Task: estimate the DFT (LDA) result for orthorhombic Hf₂AlRbS₅O (Amm2).
Answer: mean atomic volume 21.6 Å³/atom

Task: estimate the DFT-PBEsol result for hexagonal MoZrN₂ (P-6m2).
Answer: mean atomic volume 10.9 Å³/atom

Q: What does rev-vdW-DF2 give for monoclinic ordered PtS₀.₅Se₁.₅ (P2/m)?
A: The mean atomic volume is 20.5 Å³/atom.

Measurements on Cs2TeCl6 (Fm-3m) find a volume of 31.65 Å³/atom (diffraction).
Task: estimate the DFT-PBEsol result for vacancy-ordered double perovskite cesium tellurium chloride (Fm-3m).
Answer: mean atomic volume 31.6 Å³/atom

Q: What does PET-OMat-S (machine-learned potential) give for monoclinic CoIn₂Na₃O₆ (C2/m)?
A: The mean atomic volume is 11.9 Å³/atom.

Q: What does PET-OMat-S (machine-learned potential) give for Ga4SbAs3 (P-43m)?
A: The mean atomic volume is 25.4 Å³/atom.

Task: estimate the DFT-r2SCAN result for cubic ordered Cs₀.₇₅Rb₀.₂₅Au (Im-3m).
Answer: mean atomic volume 38.1 Å³/atom

Task: estimate the PET-OMat-S+D3(BJ) (machine-learned potential) result for trigonal ordered GaTe₀.₅Se₀.₅ (P-3m1).
Answer: mean atomic volume 27.3 Å³/atom

Q: What does DFT-r2SCAN give for tetragonal PbCsBr₂Cl (P4/mmm)?
A: The mean atomic volume is 40.1 Å³/atom.

Q: What does PET-OMAD-S (machine-learned potential) give for rhombohedral GaInAsSb (R3m)?
A: The mean atomic volume is 28.6 Å³/atom.

Q: What does SevenNet-l3i5 (machine-learned potential) give for LuYIr6B2C2 (P-6m2)?
A: The mean atomic volume is 13.3 Å³/atom.

Q: What does DFT-PBE give for rhombohedral GeSi₂N₄ (R3m)?
A: The mean atomic volume is 9.0 Å³/atom.

As measured, CaSi2 (P-3m1) has a volume of 22.25 Å³/atom (diffraction).
Q: What does DFT-r2SCAN give for 3R-calcium disilicide?
A: The mean atomic volume is 22.4 Å³/atom.

Task: estimate the rVV10 result for rhombohedral PbSiCTe (R3m).
Answer: mean atomic volume 27.3 Å³/atom

Task: estimate the PET-OMAD-S (machine-learned potential) result for monoclinic GaAlIn₄As₆ (Cm).
Answer: mean atomic volume 26.3 Å³/atom

In the lab, Sb2S3 (Pnma) shows a volume of 24.41 Å³/atom (diffraction).
Q: What does PET-OMat-S+D3(BJ) (machine-learned potential) give for Sb2S3 (C2/m)?
A: The mean atomic volume is 23.9 Å³/atom.